Simulation summary

| compound | space group | case | functional | result | expt. |
|---|---|---|---|---|---|
| InGa2Al3Sb6 | P3m1 | at 1 GPa | r²SCAN | theoretical smallest direct gap 0.465 eV | - |
| Ga<sub>3</sub>AlP<sub>2</sub>Sb<sub>2</sub> | R3m, #160 | - | DFT-LDA | volume 23.8 Å³ per atom | - |
| YCo<sub>2</sub>Si<sub>2</sub> | I4/mmm, #139 | - | HSE | density of states within about 0.2 eV of the Fermi level 0.225 states/eV per atom | - |
| Ga<sub>5</sub>Al<sub>2</sub>P<sub>3</sub>Sb<sub>4</sub> | R3m, #160 | (0001) in-plane biaxial strain of -1.5% | r²SCAN | lowest optical phonon at the zone centre (negative if imaginary) 30.98 cm⁻¹ | - |
| Ti3Zn2Ga | P-3m1 | - | r²SCAN | formation energy -0.32 eV per atom | - |
| Ca<sub>4</sub>Bi<sub>6</sub>O<sub>13</sub> | Amm2, #38 | external pressure of 10 GPa | DD-r²SCANH | theoretical band gap 3.39 eV | Ca4Bi6O13 (Amm2) at ambient pressure: band gap = 2.82 eV (powder, diffuse reflectance) |
| CuBiZrS4 | Imma | - | M06 | theoretical smallest direct gap 1.866 eV | - |
| BePb<sub>3</sub>STe<sub>3</sub> | R3m, #160 | - | GGA-PBEsol | bulk modulus 34 GPa | - |